In experiments on unstrained KNbO3 (P4mm), the volume is 12.98 Å³/atom (diffraction). r²SCAN gives tetragonal KNbO₃ (P4mm, #99) (-3% uniaxial strain along [001]) an atomic volume of 12.7 Å3/atom.
HSE06 predicts that cubic Fe₂MnSn (Fm-3m, #225) (remark: not the ground state) has a DOS near EF (about ±0.2 eV) of 0.741 states/eV per atom, a spin polarization near EF of -74.51 % and a largest local spin magnetic moment μ_spin of 3.936 μ_B.
GW (G0W0 from r²SCAN) gives tetragonal BaFScSi (P4/nmm, #129) (-1.5% biaxial strain in the (100) plane) a calculated minimum direct band gap of 1.732 eV.
HSE03 gives Lu2PdAg (P4/mmm) an atomic volume of 21.7 Å3/atom.